First-principles data

[BLYP] BaSr3Zn4In4 (Pm, No. 6) (remark: doubtful: it includes the strain energy of another functional's geometry): formation energy = -0.4 eV per atom
[mBEEF] BaHfRuAs2 (I-4m2): formation energy = -0.9 eV per atom
[HISS] GeSiCSn (Cc): calculated smallest direct gap = 0.751 eV
[PET-OMat-S (machine-learned potential)] Sc2Se2Te (Immm, No. 71): volume = 27 Å³ per atom
[r2SCAN] ScNaTe2 (R3m, No. 160), in the unit cell of ScAgTe2: calculated smallest direct gap = 1.767 eV
[PBEsol+D3(BJ)] Rb2Li2SnO4 (C2/m, No. 12) (remark: doubtful: it includes the strain energy of another functional's geometry): formation energy = -1.8 eV per atom
[vdW-DF3-opt2] Ta2Nb7 (C2/m), +1% biaxial strain in the (100) plane: density of states within about 0.2 eV of the Fermi level = 1.494 states/eV per atom
[r2SCAN] Cd4BeTe5 (R3m, No. 160), +1% [0001] uniaxial strain: calculated smallest direct gap = 1.324 eV
[rMS-RPBEl] Zn2InN (P63/mmc, No. 194), in the unit cell of Mg2InN: density of states within about 0.2 eV of the Fermi level = 0.347 states/eV per atom
[TM] Cs2LiRhF6 (P-3m1, No. 164): calculated smallest direct gap = 2.529 eV
[LDA] RuPt2Al3 (P4/mmm, No. 123): density of states within about 0.4 eV of the Fermi level = 0.254 states/eV per atom
[rev-vdW-DF2] SiP (R-3m, No. 166), at 4.5 GPa: volume = 19 Å³ per atom [experiment: SiP (Cmc21) at ambient pressure: volume 20.64 Å³/atom (293 K, diffraction)]
[PBEsol] Sc2In2YN5 (R-3m) (remark: without LO-TO splitting): highest zone-center phonon frequency = 608 cm⁻¹
[PBEsol] CaTa2O6 (C2/m, No. 12): elastic Debye temperature = 392.8 K
[HSE06] Tl2BaCd2O4 (C2/m): volume = 21 Å³ per atom
[r2SCAN+D3(BJ)] LiSeS7 (Cm, No. 8): density of states within about 0.4 eV of the Fermi level = 0.247 states/eV per atom, highest zone-centre vibration of the computed cell = 702.1 cm⁻¹, energy of mixing from LiSe8 and LiS8 in the C2/m structure = -0.414 meV/atom